Computed values

LiIBr2 [P63/mmc, No. 194]
functional: r²SCAN
calculated E<sub>gap</sub>: 1.0 eV

Ba2ScO4 [I4/mmm]
functional: AM05
average volume per atom: 16 A^3/atom

columbite Nb<sub>2</sub>MgO<sub>6</sub>
functional: r²SCAN
ΔH<sub>f</sub>: -3.0 eV per atom
observed: formation enthalpy -2576 kJ/mol (powder, DSC heat of reaction of MgO with Nb2O5)

CdNaRbF<sub>6</sub> [P312]
functional: HSE06
remark: doubtful: a missing or small moment may come from starting with too little spin, or none
density of states within about 0.2 eV of the Fermi energy: 1.176 states/eV per atom

InB<sub>3</sub>As<sub>4</sub> [P-4m2]
functional: r²SCAN
ΔH<sub>f</sub>: 0.1 eV per atom

AlInO<sub>3</sub> [Pm-3m]
functional: PBEsol
ΔH<sub>f</sub>: -1.9 eV per atom

MoNbSi<sub>4</sub>C<sub>6</sub> [P3m1]
functional: HSE06
average volume per atom: 11 A^3/atom

SrGeF<sub>6</sub> [Fm-3m]
functional: r²SCAN
length of lattice vector a: 8.411 Å
mass per unit volume: 3.062 g/cm³
⟨d<sub>NN</sub>⟩: 1.875 Å

AlRbPH [P6<sub>3</sub>mc], -3% biaxial strain in the (0001) plane
functional: r²SCAN
average volume per atom: 21 A^3/atom

PtCs<sub>2</sub>I<sub>2</sub>Br<sub>2</sub> [Pmm2]
functional: HSE06
calculated E<sub>gap</sub>: 2.8 eV

CoMoNb<sub>2</sub> [P4/mmm]
functional: SevenNet-l3i5 (machine-learned potential)
B<sub>0</sub>: 205 GPa

AlInGa2S4Se2 [P1], +2.4% uniaxial strain along [010]
functional: PBEsol
strain energy per atom: 1.687 meV per atom
axial stress under uniaxial loading (tensile positive): 0.949 GPa

Sn<sub>2</sub>HfS<sub>3</sub>Se<sub>3</sub> [P3m1]
functional: GW (G0W0@PBEsol)
calculated E<sub>gap</sub>: 1.3 eV

NiCo<sub>3</sub>Mo<sub>2</sub> [P-6m2]
functional: r²SCAN
remark: doubtful; without LO-TO splitting
highest-frequency Γ mode without LO–TO splitting: 272 cm⁻¹

Cu<sub>2</sub>RhPt [Cmmm], on the lattice of PtAgCu2
functional: LDA+SOC
density of states within about 0.2 eV of the Fermi energy: 1.522 states/eV per atom
largest atomic spin magnetic moment: 0.000 μ_B

SnTiS<sub>4</sub> [P3m1]
functional: LDA
average volume per atom: 20 A^3/atom

ilmenite-type ZnSiO<sub>3</sub>, at 2.5 GPa
functional: r²SCAN
average volume per atom: 9 A^3/atom
observed: ZnSiO3 (C2/c) at ambient pressure: volume 11.05 Å³/atom (diffraction)

AsSe [R-3m]
functional: rVV10
density of states within about 0.4 eV of the Fermi energy: 0.649 states/eV per atom
maximum phonon frequency at Γ (simulation cell): 161.1 cm⁻¹

2H-WSe<sub>2</sub>, -3% uniaxial strain along [0001]
functional: GFN1-xTB (tight binding)
average volume per atom: 18 A^3/atom
observed: unstrained WSe2 (P63/mmc): volume 20.26 Å³/atom (diffraction)

Cu<sub>2</sub>LiAu [P4/mmm]
functional: r²SCAN
ΔH<sub>f</sub>: -0.2 eV per atom

BiLaLi<sub>2</sub>Te<sub>4</sub> [P2/m]
functional: PET-OMAD-S (machine-learned potential)
ΔH<sub>f</sub>: -0.9 eV per atom

SrAl2S4 [I422], -0.8% biaxial strain in the (110) plane
functional: HSE06
calculated E<sub>gap</sub>: 4.9 eV

SnSi<sub>2</sub>CGe<sub>2</sub> [Imm2]
functional: PET-MAD-S 1.6 (machine-learned potential)
lowest Γ-point phonon frequency excluding acoustic modes (imaginary reported as negative): 86.04 cm⁻¹

GaTi [Pnma]
functional: PBEsol
average volume per atom: 15 A^3/atom